Relaxed structures from a DFT study of Mg on Si's site in GeSi (F-43m)

They can include metastable forms and reference structures, such as a clean host or a free molecule. Learned potentials proposed many of the starting structures, and made any amorphous part.

A periodic cell (Ge27MgSi26, charge +2), relaxed in HSE06 with forces of up to 0.12 eV/Å left:
54
Lattice="-8.3202 0 8.3202 0 8.3202 8.3202 -8.3202 8.3202 0" pbc="T T T"
Ge -5.533 5.539 0.025
Ge -8.291 5.538 2.791
Ge -2.789 5.571 2.799
Ge -5.477 8.294 2.849
Ge -0.211 3.012 2.992
Si -4.168 4.154 4.152
Si -6.918 6.941 4.162
Si -9.713 9.642 4.197
Ge -5.522 5.568 5.536
Ge -2.774 8.31 5.546
Ge -2.762 2.823 5.556
Ge -11.082 5.545 5.559
Ge -0.013 5.563 5.569
Ge -8.286 8.309 5.579
Ge -5.519 11.07 5.582
Si -6.973 4.188 6.899
Si -9.703 6.935 6.938
Si -4.155 6.936 6.945
Si -12.443 9.643 6.924
Si -6.918 9.706 6.957
Si -9.671 12.466 6.967
Ge -5.33 3.011 8.106
Ge -0.136 8.225 8.178
Ge -8.309 5.572 8.331
Ge -2.746 5.564 8.305
Ge -5.535 8.314 8.332
Ge -8.293 11.081 8.346
Ge -2.792 11.08 8.318
Ge -11.062 8.311 8.353
Si -9.739 4.187 9.663
Si -12.481 6.943 9.714
Si -6.924 6.942 9.715
Si -9.683 9.706 9.721
Si -4.163 9.708 9.712
Mg -15.271 9.776 9.692
Si -6.921 12.481 9.719
Si -12.437 12.489 9.779
Si -9.691 15.247 9.756
Ge -5.539 5.574 11.101
Ge -8.308 8.314 11.103
Ge -2.788 8.32 11.091
Ge -11.056 11.069 11.122
Ge -5.545 11.084 11.094
Si -9.695 6.936 12.484
Si -12.464 9.697 12.495
Si -6.928 9.709 12.476
Si -15.185 12.492 12.525
Si -9.698 12.495 12.49
Si -12.462 15.252 12.498
Ge -8.32 11.08 13.848
Ge -5.549 8.32 13.851
Si -9.731 9.719 15.228
Si -12.472 12.495 15.261
Si -15.211 15.245 15.264

A periodic cell (Ge27MgSi26, charge +1, net moment 1 μB), relaxed in HSE06 with forces of up to 0.11 eV/Å left:
54
Lattice="-8.3202 0 8.3202 0 8.3202 8.3202 -8.3202 8.3202 0" pbc="T T T"
Ge -5.532 5.548 0.019
Ge -8.298 5.547 2.791
Ge -2.794 5.575 2.789
Ge -0.18 2.992 2.963
Si -4.167 4.154 4.152
Si -6.901 6.945 4.152
Si -9.703 9.649 4.184
Ge -5.531 5.574 5.528
Ge -2.773 8.321 5.547
Ge -2.763 2.81 5.556
Ge -11.082 5.539 5.559
Ge -8.285 8.305 5.568
Ge -5.52 11.069 5.566
Ge -8.322 13.888 5.577
Si -6.954 4.191 6.893
Si -9.701 6.934 6.939
Si -4.149 6.931 6.94
Si -12.457 9.649 6.936
Si -6.917 9.705 6.951
Si -9.675 12.468 6.964
Ge -5.358 2.991 8.139
Ge -0.069 8.275 8.247
Ge -8.309 5.561 8.33
Ge -5.535 8.311 8.33
Ge -8.295 11.081 8.345
Ge -2.776 11.076 8.316
Ge -11.06 13.889 8.318
Ge -11.072 8.306 8.354
Si -9.745 4.191 9.682
Si -12.49 6.947 9.734
Si -6.923 6.934 9.716
Si -9.689 9.705 9.722
Si -4.157 9.705 9.711
Mg -15.273 9.83 9.688
Si -6.921 12.485 9.718
Si -9.685 15.25 9.726
Si -12.429 12.497 9.755
Ge -13.843 8.328 11.121
Ge -8.31 8.311 11.104
Ge -2.777 8.312 11.088
Ge -11.072 11.068 11.122
Ge -5.546 11.082 11.093
Ge -13.857 13.88 11.103
Si -9.701 6.931 12.49
Si -12.472 9.671 12.487
Si -6.928 9.705 12.483
Si -15.208 12.498 12.533
Si -9.695 12.484 12.489
Si -12.464 15.25 12.496
Ge -5.552 8.311 13.863
Ge -8.322 11.076 13.865
Si -9.719 9.688 15.24
Si -12.473 12.484 15.263
Si -15.239 15.249 15.272

A periodic cell (Ge27MgSi26, net moment 2 μB), relaxed in HSE06 with forces of up to 0.10 eV/Å left:
54
Lattice="-8.3202 0 8.3202 0 8.3202 8.3202 -8.3202 8.3202 0" pbc="T T T"
Ge -5.538 5.542 0.006
Ge -8.309 5.542 2.781
Ge -2.793 5.562 2.769
Ge -5.523 8.306 2.797
Ge -0.151 2.932 2.919
Si -6.909 6.942 4.147
Si -4.166 4.161 4.152
Si -9.721 9.679 4.184
Ge -2.77 2.785 5.546
Ge -5.548 5.56 5.526
Ge -2.776 8.313 5.541
Ge -5.532 11.064 5.55
Ge -8.303 8.302 5.55
Ge -8.317 13.876 5.562
Si -6.947 4.185 6.894
Si -9.707 6.928 6.931
Si -4.156 6.928 6.93
Si -12.454 9.68 6.914
Si -6.93 9.701 6.938
Si -9.692 12.476 6.944
Ge -5.399 2.93 8.167
Ge -8.316 5.544 8.321
Ge -11.088 8.303 8.333
Ge -5.541 8.306 8.319
Ge -0.057 8.273 8.256
Ge -8.309 11.082 8.327
Ge -2.773 11.07 8.313
Ge -11.072 13.877 8.319
Si -9.743 4.185 9.687
Si -12.492 6.943 9.725
Si -6.93 6.93 9.707
Si -9.699 9.701 9.707
Si -4.161 9.702 9.707
Mg -15.265 9.832 9.693
Si -12.442 12.495 9.731
Si -6.929 12.482 9.708
Si -9.693 15.252 9.71
Ge -8.317 8.306 11.095
Ge -11.087 11.064 11.106
Ge -5.547 11.083 11.09
Ge -13.863 13.865 11.094
Ge -11.095 16.628 11.087
Si -9.707 6.928 12.481
Si -12.477 9.666 12.48
Si -6.929 9.701 12.476
Si -15.228 12.496 12.515
Si -9.7 12.473 12.478
Si -12.471 15.245 12.486
Ge -8.322 11.069 13.864
Ge -11.088 13.847 13.869
Ge -13.87 16.627 13.862
Si -9.718 9.679 15.238
Si -12.48 12.473 15.256
Si -15.251 15.252 15.261

A periodic cell (Ge27MgSi26, charge -1, net moment 1 μB), relaxed in HSE06:
54
Lattice="-8.3202 0 8.3202 0 8.3202 8.3202 -8.3202 8.3202 0" pbc="T T T"
Ge -8.312 5.545 2.778
Ge -5.542 8.308 2.772
Ge -0.1 2.911 2.887
Si -6.893 6.938 4.144
Si -4.159 4.159 4.155
Si -9.7 9.691 4.166
Ge -5.55 5.56 5.525
Ge -8.3 8.299 5.542
Ge -11.085 11.09 5.549
Ge -5.531 11.067 5.535
Si -6.919 4.181 6.902
Si -9.699 6.925 6.933
Si -4.144 6.925 6.926
Si -12.467 9.69 6.934
Si -6.923 9.7 6.933
Si -9.691 12.478 6.943
Ge -5.422 2.913 8.213
Ge -13.856 5.546 8.319
Ge -8.311 5.532 8.323
Ge -11.09 8.298 8.334
Ge -5.534 8.304 8.319
Ge -8.307 11.079 8.327
Ge -2.749 11.066 8.316
Ge -11.061 13.881 8.332
Ge -8.311 16.622 8.32
Si -9.733 4.182 9.714
Si -12.489 6.937 9.739
Si -6.924 6.925 9.71
Si -9.7 9.699 9.711
Si -4.148 9.7 9.708
Mg -15.25 9.837 9.703
Si -12.434 12.504 9.708
Si -6.924 12.482 9.708
Si -9.681 15.255 9.68
Ge -11.109 5.561 11.084
Ge -8.314 8.304 11.1
Ge -11.096 11.067 11.104
Ge -5.542 11.079 11.092
Ge -13.856 13.855 11.098
Ge -11.076 16.62 11.085
Si -9.708 6.925 12.49
Si -12.481 9.649 12.472
Si -6.925 9.699 12.486
Si -15.249 12.502 12.518
Si -9.691 12.461 12.481
Si -12.467 15.247 12.487
Ge -11.087 8.331 13.867
Ge -8.316 11.066 13.885
Ge -11.084 13.841 13.87
Ge -16.622 13.879 13.891
Ge -13.869 16.62 13.877
Si -9.69 9.647 15.263
Si -12.474 12.461 15.261
Si -15.275 15.254 15.27

A periodic cell (Ge27MgSi26, charge -2), relaxed in HSE06:
54
Lattice="-8.3202 0 8.3202 0 8.3202 8.3202 -8.3202 8.3202 0" pbc="T T T"
Ge -5.542 2.775 2.775
Ge -0.055 2.814 2.835
Ge -8.323 5.556 2.779
Ge -11.077 8.312 2.778
Ge -5.537 8.293 2.78
Si -4.156 4.18 4.161
Si -6.898 6.945 4.152
Si -9.716 9.74 4.172
Ge -5.568 5.56 5.535
Ge -8.321 8.312 5.531
Ge -11.09 11.083 5.543
Ge -8.309 2.761 5.576
Ge -13.86 8.312 5.561
Si -6.885 4.167 6.929
Si -9.694 6.925 6.941
Si -4.152 6.939 6.923
Si -12.461 9.74 6.917
Si -6.936 9.71 6.925
Si -9.708 12.498 6.929
Ge -11.064 2.762 8.328
Ge -5.472 2.816 8.257
Ge -8.309 5.514 8.328
Ge -13.86 5.556 8.316
Ge -11.103 8.311 8.315
Ge -5.543 8.318 8.318
Ge -8.32 11.097 8.317
Ge -11.083 13.879 8.339
Ge -8.335 16.598 8.305
Si -12.484 6.945 9.739
Si -6.93 6.93 9.707
Si -9.711 9.71 9.703
Si -4.15 9.709 9.711
Mg -15.257 9.78 9.691
Si -12.47 12.492 9.667
Si -6.932 12.493 9.707
Si -9.703 15.26 9.675
Si -9.708 4.168 9.75
Ge -11.102 5.56 11.07
Ge -8.319 8.318 11.095
Ge -11.114 11.085 11.089
Ge -13.87 13.838 11.088
Si -9.714 6.939 12.488
Si -12.493 9.664 12.465
Si -6.926 9.709 12.489
Si -15.292 12.489 12.485
Si -9.698 12.462 12.48
Si -12.482 15.246 12.476
Ge -13.87 11.085 13.843
Ge -11.095 8.349 13.864
Ge -11.089 13.849 13.87
Ge -16.618 13.877 13.874
Si -9.693 9.66 15.266
Si -12.48 12.462 15.259
Si -15.284 15.261 15.255

A periodic cell (Ge27MgSi26, charge +2), relaxed in DD-RSH-CAM:
54
Lattice="-8.3202 0 8.3202 0 8.3202 8.3202 -8.3202 8.3202 0" pbc="T T T"
Ge -5.533 5.539 0.025
Ge -8.291 5.538 2.792
Ge -2.79 5.572 2.796
Ge -5.483 8.301 2.842
Ge -0.205 3.005 2.986
Si -4.167 4.154 4.153
Si -6.918 6.942 4.16
Si -9.712 9.643 4.196
Ge -5.525 5.568 5.536
Ge -2.775 8.311 5.545
Ge -2.762 2.82 5.556
Ge -11.082 5.546 5.559
Ge -0.009 5.563 5.57
Ge -8.286 8.309 5.579
Ge -5.519 11.07 5.582
Si -6.974 4.186 6.901
Si -9.702 6.935 6.938
Si -4.154 6.933 6.945
Si -12.444 9.644 6.925
Si -6.918 9.705 6.957
Si -9.672 12.467 6.967
Ge -5.335 3.005 8.112
Ge -0.131 8.23 8.183
Ge -8.309 5.571 8.331
Ge -2.745 5.565 8.309
Ge -5.535 8.313 8.332
Ge -8.294 11.081 8.346
Ge -2.792 11.08 8.318
Ge -11.062 8.312 8.353
Si -9.738 4.185 9.663
Si -12.483 6.945 9.714
Si -6.924 6.941 9.715
Si -9.683 9.706 9.721
Si -4.163 9.708 9.712
Mg -15.275 9.786 9.688
Si -6.921 12.48 9.719
Si -12.437 12.487 9.779
Si -9.688 15.248 9.757
Ge -5.539 5.572 11.101
Ge -8.309 8.313 11.103
Ge -2.788 8.321 11.091
Ge -11.056 11.069 11.123
Ge -5.545 11.085 11.095
Si -9.695 6.934 12.485
Si -12.466 9.696 12.494
Si -6.928 9.708 12.476
Si -15.185 12.49 12.524
Si -9.698 12.495 12.49
Si -12.463 15.252 12.497
Ge -8.32 11.08 13.848
Ge -5.55 8.32 13.851
Si -9.731 9.72 15.229
Si -12.472 12.495 15.261
Si -15.211 15.246 15.267

A periodic cell (Ge27MgSi26, charge +1, net moment 1 μB), relaxed in DD-RSH-CAM:
54
Lattice="-8.3202 0 8.3202 0 8.3202 8.3202 -8.3202 8.3202 0" pbc="T T T"
Ge -5.531 5.548 0.019
Ge -8.298 5.547 2.791
Ge -2.796 5.575 2.787
Ge -0.178 2.988 2.961
Si -6.901 6.947 4.149
Si -4.166 4.153 4.154
Si -9.703 9.648 4.183
Ge -5.534 5.573 5.527
Ge -2.763 2.806 5.556
Ge -11.082 5.54 5.558
Ge -8.285 8.305 5.568
Ge -5.519 11.068 5.566
Ge -8.319 13.888 5.578
Si -6.955 4.189 6.895
Si -9.7 6.934 6.939
Si -4.149 6.929 6.939
Si -12.457 9.648 6.936
Si -6.917 9.705 6.951
Si -9.677 12.468 6.963
Ge -5.359 2.987 8.142
Ge -8.309 5.56 8.33
Ge -5.534 8.31 8.329
Ge -0.061 8.28 8.254
Ge -8.295 11.081 8.344
Ge -2.775 11.075 8.316
Ge -11.059 13.889 8.321
Ge -11.072 8.306 8.355
Si -9.745 4.189 9.682
Si -12.493 6.949 9.734
Si -6.923 6.934 9.716
Si -9.689 9.705 9.723
Si -4.157 9.705 9.711
Mg -15.276 9.846 9.685
Si -6.921 12.485 9.718
Si -9.683 15.251 9.726
Si -12.429 12.496 9.756
Ge -13.852 8.336 11.113
Ge -8.311 8.31 11.105
Ge -2.777 8.312 11.087
Ge -11.073 11.067 11.123
Ge -5.546 11.082 11.094
Ge -13.857 13.88 11.103
Si -9.701 6.929 12.49
Si -12.475 9.669 12.484
Si -6.928 9.705 12.482
Si -15.207 12.497 12.532
Si -9.696 12.484 12.489
Si -12.465 15.25 12.496
Ge -11.094 8.322 13.867
Ge -5.553 8.311 13.863
Ge -8.322 11.075 13.866
Si -9.717 9.685 15.242
Si -12.473 12.484 15.263
Si -15.239 15.25 15.274

A periodic cell (Ge27MgSi26, net moment 2 μB), relaxed in DD-RSH-CAM:
54
Lattice="-8.3202 0 8.3202 0 8.3202 8.3202 -8.3202 8.3202 0" pbc="T T T"
Ge -5.538 5.541 0.006
Ge -8.309 5.541 2.782
Ge -2.795 5.563 2.767
Ge -5.531 8.312 2.789
Ge -0.149 2.929 2.917
Si -6.909 6.944 4.145
Si -4.165 4.161 4.152
Si -9.721 9.678 4.183
Ge -2.77 2.783 5.546
Ge -5.55 5.56 5.524
Ge -2.776 8.314 5.541
Ge -5.532 11.063 5.549
Ge -8.303 8.301 5.551
Ge -8.314 13.877 5.564
Si -6.947 4.183 6.896
Si -9.706 6.928 6.931
Si -4.156 6.926 6.93
Si -12.454 9.678 6.915
Si -6.93 9.701 6.938
Si -9.692 12.477 6.944
Ge -5.4 2.928 8.169
Ge -8.315 5.543 8.322
Ge -11.087 8.303 8.334
Ge -5.541 8.306 8.319
Ge -0.051 8.277 8.262
Ge -8.31 11.082 8.327
Ge -2.772 11.069 8.312
Ge -11.071 13.878 8.322
Si -9.742 4.184 9.687
Si -12.494 6.946 9.724
Si -6.929 6.931 9.707
Si -9.698 9.702 9.707
Si -4.161 9.702 9.707
Mg -15.268 9.845 9.691
Si -12.442 12.495 9.732
Si -6.929 12.482 9.708
Si -9.691 15.254 9.711
Ge -8.318 8.306 11.096
Ge -11.087 11.063 11.107
Ge -5.547 11.083 11.09
Ge -13.864 13.864 11.093
Ge -11.095 16.628 11.087
Si -9.707 6.926 12.481
Si -12.48 9.665 12.477
Si -6.93 9.702 12.475
Si -15.228 12.494 12.514
Si -9.7 12.472 12.479
Si -12.471 15.245 12.486
Ge -8.322 11.068 13.865
Ge -11.088 13.847 13.869
Ge -13.87 16.627 13.861
Si -9.716 9.677 15.24
Si -12.48 12.472 15.256
Si -15.25 15.253 15.263

A periodic cell (Ge27MgSi26, charge -1, net moment 1 μB), relaxed in DD-RSH-CAM:
54
Lattice="-8.3202 0 8.3202 0 8.3202 8.3202 -8.3202 8.3202 0" pbc="T T T"
Ge -8.302 8.308 0.008
Ge -8.313 5.545 2.78
Ge -5.551 8.315 2.763
Ge -0.103 2.91 2.889
Si -6.893 6.939 4.142
Si -4.158 4.159 4.156
Si -9.7 9.688 4.167
Ge -5.552 5.56 5.524
Ge -8.299 8.297 5.543
Ge -11.085 11.086 5.549
Ge -5.53 11.065 5.534
Si -6.92 4.18 6.902
Si -9.699 6.924 6.933
Si -4.143 6.924 6.925
Si -12.467 9.686 6.933
Si -6.923 9.7 6.933
Si -9.692 12.477 6.942
Ge -5.42 2.912 8.211
Ge -13.854 5.546 8.319
Ge -8.31 5.532 8.324
Ge -11.089 8.297 8.335
Ge -5.533 8.303 8.319
Ge -8.307 11.079 8.327
Ge -2.748 11.064 8.315
Ge -11.06 13.881 8.334
Si -9.733 4.181 9.712
Si -12.491 6.939 9.738
Si -6.924 6.926 9.71
Si -9.7 9.7 9.711
Si -4.149 9.7 9.708
Mg -15.25 9.854 9.702
Si -12.433 12.503 9.71
Si -6.924 12.483 9.708
Si -9.679 15.257 9.681
Ge -11.111 5.561 11.082
Ge -8.315 8.303 11.101
Ge -11.097 11.065 11.106
Ge -5.542 11.08 11.092
Ge -13.857 13.854 11.098
Ge -11.077 16.62 11.084
Si -9.709 6.924 12.491
Si -12.485 9.646 12.469
Si -6.925 9.7 12.485
Si -15.248 12.502 12.518
Si -9.691 12.46 12.481
Si -12.467 15.247 12.486
Ge -11.087 8.333 13.867
Ge -8.317 11.064 13.886
Ge -11.084 13.84 13.87
Ge -16.62 13.879 13.892
Ge -13.87 16.619 13.877
Si -9.687 9.644 15.267
Si -12.474 12.459 15.26
Si -15.275 15.255 15.272

A periodic cell (Ge27MgSi26, charge -2), relaxed in DD-RSH-CAM:
54
Lattice="-8.3202 0 8.3202 0 8.3202 8.3202 -8.3202 8.3202 0" pbc="T T T"
Ge -5.544 2.778 2.774
Ge -0.051 2.805 2.831
Ge -8.325 5.561 2.782
Ge -11.08 8.309 2.778
Ge -5.549 8.303 2.768
Si -6.896 6.951 4.149
Si -4.155 4.182 4.162
Si -9.715 9.733 4.17
Ge -5.574 5.56 5.533
Ge -8.321 8.308 5.534
Ge -11.087 11.082 5.54
Ge -8.311 2.76 5.58
Ge -13.862 8.309 5.562
Si -6.887 4.164 6.934
Si -9.694 6.919 6.943
Si -4.149 6.937 6.919
Si -12.456 9.734 6.913
Si -6.935 9.711 6.923
Si -9.708 12.501 6.93
Ge -11.059 2.763 8.326
Ge -5.47 2.81 8.255
Ge -8.306 5.513 8.332
Ge -13.856 5.562 8.313
Ge -11.102 8.308 8.316
Ge -5.541 8.319 8.315
Ge -8.32 11.099 8.319
Ge -11.084 13.881 8.344
Ge -8.325 16.606 8.316
Si -6.929 6.934 9.708
Si -12.487 6.951 9.742
Si -9.714 9.711 9.704
Si -4.149 9.711 9.71
Mg -15.254 9.787 9.686
Si -12.472 12.489 9.669
Si -6.931 12.501 9.706
Si -9.702 15.263 9.675
Si -9.705 4.166 9.751
Ge -11.105 5.562 11.065
Ge -8.322 8.318 11.098
Ge -11.12 11.084 11.092
Ge -13.873 13.836 11.087
Si -9.717 6.936 12.49
Si -12.499 9.657 12.46
Si -6.927 9.71 12.49
Si -15.291 12.486 12.483
Si -9.697 12.459 12.479
Si -12.485 15.241 12.476
Ge -13.868 11.084 13.837
Ge -11.094 8.354 13.863
Ge -11.09 13.847 13.869
Ge -16.613 13.879 13.876
Si -9.686 9.655 15.272
Si -12.481 12.46 15.26
Si -15.286 15.264 15.26

A periodic cell (Ge27MgSi26), relaxed in HSE06 with forces of up to 0.12 eV/Å left:
54
Lattice="-8.3202 0 8.3202 0 8.3202 8.3202 -8.3202 8.3202 0" pbc="T T T"
Ge -8.318 5.55 2.775
Ge -2.806 5.567 2.766
Ge -0.149 2.977 2.928
Si -4.169 4.145 4.147
Si -6.897 6.938 4.133
Si -9.691 9.645 4.15
Ge -2.772 2.776 5.545
Ge -5.55 5.566 5.513
Ge -8.29 8.295 5.55
Ge -5.529 11.061 5.542
Ge -8.317 13.886 5.579
Si -6.948 4.183 6.885
Si -9.706 6.928 6.93
Si -4.149 6.918 6.922
Si -12.487 9.645 6.946
Si -6.925 9.699 6.937
Si -9.693 12.459 6.944
Ge -5.388 2.977 8.167
Ge -13.864 5.55 8.317
Ge -8.317 5.546 8.32
Ge -16.626 8.331 8.327
Ge -11.087 8.296 8.347
Ge -5.538 8.302 8.316
Ge -8.306 11.079 8.331
Ge -2.764 11.061 8.303
Ge -11.057 13.887 8.32
Si -9.751 4.183 9.687
Si -12.505 6.94 9.737
Si -6.93 6.926 9.707
Si -9.7 9.7 9.713
Si -4.158 9.7 9.702
Mg -15.26 9.864 9.697
Si -12.427 12.504 9.725
Si -6.929 12.485 9.707
Si -9.682 15.254 9.675
Ge -13.882 8.338 11.079
Ge -8.321 8.302 11.099
Ge -2.772 8.296 11.069
Ge -11.095 11.061 11.11
Ge -5.552 11.079 11.084
Ge -13.863 13.865 11.095
Si -9.716 6.917 12.487
Si -12.487 9.642 12.47
Si -6.934 9.7 12.478
Si -15.236 12.504 12.532
Si -9.702 12.467 12.479
Si -12.473 15.245 12.484
Ge -11.094 8.332 13.863
Ge -5.567 8.296 13.865
Ge -8.332 11.06 13.873
Ge -11.089 13.85 13.868
Si -9.698 9.639 15.259
Si -12.478 12.467 15.255
Si -15.285 15.253 15.274

A periodic cell (Ge27MgSi26), relaxed in DD-RSH-CAM:
54
Lattice="-8.3202 0 8.3202 0 8.3202 8.3202 -8.3202 8.3202 0" pbc="T T T"
Ge -8.314 5.553 2.772
Ge -2.799 5.562 2.761
Ge -0.145 2.971 2.923
Si -4.168 4.15 4.147
Si -6.894 6.938 4.134
Si -9.692 9.649 4.15
Ge -2.771 2.78 5.546
Ge -5.555 5.561 5.519
Ge -8.29 8.295 5.547
Ge -5.524 11.061 5.543
Ge -8.309 13.881 5.57
Si -6.954 4.178 6.889
Si -9.71 6.931 6.926
Si -4.145 6.916 6.917
Si -12.487 9.649 6.945
Si -6.923 9.7 6.935
Si -9.693 12.47 6.944
Ge -5.394 2.972 8.17
Ge -8.31 0.01 8.322
Ge -13.865 5.554 8.321
Ge -8.319 5.55 8.317
Ge -11.09 8.295 8.347
Ge -5.535 8.299 8.311
Ge -8.309 11.077 8.328
Ge -2.765 11.06 8.3
Ge -11.065 13.882 8.328
Si -9.747 4.178 9.681
Si -12.504 6.939 9.74
Si -6.93 6.929 9.707
Si -9.702 9.7 9.714
Si -4.159 9.7 9.699
Mg -15.256 9.854 9.702
Si -12.434 12.498 9.733
Si -6.931 12.485 9.705
Si -9.679 15.254 9.672
Ge -13.876 8.333 11.085
Ge -8.326 8.298 11.102
Ge -2.767 8.297 11.065
Ge -11.094 11.061 11.115
Ge -5.552 11.078 11.084
Ge -13.86 13.873 11.098
Si -9.72 6.916 12.492
Si -12.489 9.645 12.469
Si -6.937 9.699 12.478
Si -15.227 12.498 12.524
Si -9.695 12.472 12.476
Si -12.47 15.255 12.487
Ge -11.094 8.338 13.863
Ge -8.335 11.059 13.872
Ge -11.091 13.846 13.866
Ge -13.892 16.616 13.87
Si -9.697 9.643 15.259
Si -12.483 12.471 15.261
Si -15.288 15.253 15.276
